Simulation summary

At the WC level, SrPbCdO2ICl in Cm shows a computed E<sub>g</sub> (direct) of 2.987 eV.
According to r2SCAN+D3(BJ), POF in #4 has a computed E<sub>g</sub> (direct) of 4.265 eV.
According to DD-r2SCANH, CaSiTeO6 in P-6c2 has a computed E<sub>g</sub> (direct) of 7.409 eV.
At the r2SCAN0 level, AgHg<sub>2</sub>AlTe<sub>4</sub> in #121 (at 3 GPa) shows a computed E<sub>g</sub> (direct) of 2.001 eV.
According to evGW0@r2SCAN, BCT-ZnO (ε = +2.4% along [001], all other strain components zero) has a computed E<sub>g</sub> (direct) of 2.705 eV. When unstrained ZnO (P63mc) is measured, the band gap is 3.2 eV (300 K).
According to vdW-DF-C09, In<sub>3</sub>Ga<sub>4</sub>P<sub>7</sub> in #160 (fixed In<sub>3</sub>Ga<sub>4</sub>As<sub>7</sub> cell) has a computed E<sub>g</sub> (direct) of 0.170 eV.
According to M05, Hg<sub>2</sub>AsI<sub>2</sub> in #2 (at 4 GPa) has a computed E<sub>g</sub> (direct) of 2.888 eV.
According to evGW0@r2SCAN, Bi<sub>4</sub>O<sub>7</sub> in #2 (ε<sub>biax</sub> = +2% in the (001) plane) has a computed E<sub>g</sub> (direct) of 2.722 eV. Experimentally, unstrained Bi4O7 (P-1) has a band gap of 1.82 eV (powder, UV-vis diffuse reflectance).
According to PBEsol, CdHgZn4S6 in P3m1 has a computed E<sub>g</sub> (direct) of 0.747 eV.
According to GW (G₀W₀@r2SCAN), Ba<sub>2</sub>Sb<sub>2</sub>O<sub>7</sub> in #74 has a computed E<sub>g</sub> (direct) of 3.582 eV.
At the PBEsol level, LiZrRhSn in #216 (ε<sub>biax</sub> = -1.5% in the (001) plane) shows a computed E<sub>g</sub> (direct) of 1.716 eV.
At the HISS level, Sc<sub>2</sub>YAl<sub>2</sub>N<sub>5</sub> in #160 (ε<sub>biax</sub> = +3% in the (0001) plane, all other strains zero) shows a computed E<sub>g</sub> (direct) of 3.025 eV, an E<sub>strain</sub> of 32.87 meV per atom and a direction-averaged in-plane stress σ<sub>ip</sub> (positive for tension) of 15.58 GPa.